First-principles data

We ran PET-OMat-S (machine-learned potential) on Ga2BAs2Sb in Cm (remark: without LO-TO splitting) and found that its highest zone-center phonon is 572 cm⁻¹. When La2ZnP2Te in P-6m2 is calculated with PET-OMat-S (machine-learned potential) (remark: without LO-TO splitting), the highest zone-center phonon is 423 cm⁻¹. We ran SevenNet-0 (machine-learned potential) on dibarium stannate (Ba2SnO4) in Pnma (remark: without LO-TO splitting) and found that its highest zone-center phonon is 666 cm⁻¹. We ran PET-OMat-S (machine-learned potential) on NiPdGe in P3m1 (remark: without LO-TO splitting) and found that its highest zone-center phonon is 254 cm⁻¹. When yttrium monoaluminate (YAlO3) in R-3c (biaxially strained by +2.25% in the (0001) plane) is calculated with PBE (remark: without LO-TO splitting), the highest zone-center phonon is 698 cm⁻¹. When PbCdSeTe in R3m (at 8 GPa) is calculated with PBE (remark: without LO-TO splitting), the highest zone-center phonon is 149 cm⁻¹. When rutile SnO2 in P42/mnm (+3% biaxial strain in the (001) plane, other dimensions held) is calculated with PW91 (remark: without LO-TO splitting), the highest zone-center phonon is 633 cm⁻¹. Measurements on unstrained SnO2 (rutile (cassiterite), P42/mnm) find a highest zone-centre phonon of 773 cm⁻¹ (Raman). When WTaN2 in Pmm2 is calculated with PBEsol (remark: without LO-TO splitting), the highest zone-center phonon is 602 cm⁻¹. We ran PBEsol on Ni7Pd in Fm-3m (remark: without LO-TO splitting) and found that its highest zone-center phonon is 321 cm⁻¹. We ran PBE on Sc2O2Te in I4/mmm (remark: without LO-TO splitting) and found that its highest zone-center phonon is 538 cm⁻¹. When GeSi5C6 in P3m1 is calculated with PBE (remark: without LO-TO splitting), the highest zone-center phonon is 908 cm⁻¹. When PtIr7Ge7Si in Cm is calculated with MACE-MPA-0 (machine-learned potential) (remark: without LO-TO splitting), the highest zone-center phonon is 384 cm⁻¹.